## In5P2N2Sb in Cm
PBEsol results
cell volume per atom: 22.2 Å³/atom

## ordered Cd0.4Hg0.2Zn0.4S in No. 160
HISS results
cell volume per atom: 22.9 Å³/atom

## Br1 F2 Na3 in No. 164
HSE06 results
cell volume per atom: 16.8 Å³/atom

## Al1 B1 Ga1 In1 P4 in No. 6, -2.4% strain applied along the [001] axis
MACE-MPA-0 (machine-learned potential) results
cell volume per atom: 19.6 Å³/atom

## Ag1 Ru1 W2 in No. 65
PBEsol results
cell volume per atom: 15.1 Å³/atom

## rock salt yttrium(III) nitride
HSE06 results
cell volume per atom: 14.5 Å³/atom
experiment: volume 14.65 Å³/atom (diffraction)

## Cu1 La3 O6 in No. 10
MS-PBEl results
cell volume per atom: 15.1 Å³/atom

## CdY3C in Pm-3m
r²SCAN-L results
cell volume per atom: 23.8 Å³/atom

## Fr1 In1 O2 in No. 122
PET-MAD-S 1.6+D3(BJ) (machine-learned potential) results
cell volume per atom: 21.5 Å³/atom

## ordered Mg0.25Hg0.75Se0.5Te0.5 in No. 156, external pressure of 8 GPa
PBEsol results
cell volume per atom: 27.4 Å³/atom

## Ag2 Cd1 O4 in No. 88
PET-OMat-S+D3(BJ) (machine-learned potential) results
cell volume per atom: 12.5 Å³/atom

## Eu1 I1 O4 Sb2 in No. 123
LDA+U results
cell volume per atom: 16.7 Å³/atom

## Li2MgGeTe4 in I-4, +1% biaxial strain in the (001) plane
r2SCAN results
cell volume per atom: 31.7 Å³/atom

## Au1 C1 Mn1 Sc2 in No. 123, external pressure of 2 GPa
optPBE-vdW results
remark: not the ground state; doubtful
cell volume per atom: 15.6 Å³/atom

## Pb1 Sc1 in No. 63
TM results
cell volume per atom: 24.7 Å³/atom

## Ba1 Li1 P1 in No. 129
vdW-DF3-opt1 results
cell volume per atom: 23.9 Å³/atom

## ordered In0.5Al0.5N in No. 26, -1.6% biaxial strain parallel to (010)
PBEsol results
cell volume per atom: 12.5 Å³/atom

## NbAs2 in C2/m, +1% biaxial strain in the (001) plane
PBEsol results
cell volume per atom: 18.0 Å³/atom
experiment: unstrained NbAs2 (C2/m): volume 18.01 Å³/atom (295 K, diffraction)

## ordered ReS1.25Se0.75 in No. 8
rVV10 results
cell volume per atom: 19.5 Å³/atom

## Al3 Ni1 Ru2 in No. 65
OFR2 results
cell volume per atom: 12.7 Å³/atom

## Ag1 F6 Ge1 Tl1 in No. 149, -4.5% biaxial strain parallel to (0001)
PBEsol results
cell volume per atom: 17.5 Å³/atom

## Ca1 Ir3 Rh1 Y1 in No. 160
PET-OMAD-S (machine-learned potential) results
cell volume per atom: 17.4 Å³/atom

## ordered Mg0.25Cd0.75S0.5Se0.5 in No. 160
r²SCAN+SOC results
cell volume per atom: 21.0 Å³/atom

## MnCoPtAu in Pmmm
HSEsol results
remark: not the ground state
cell volume per atom: 14.7 Å³/atom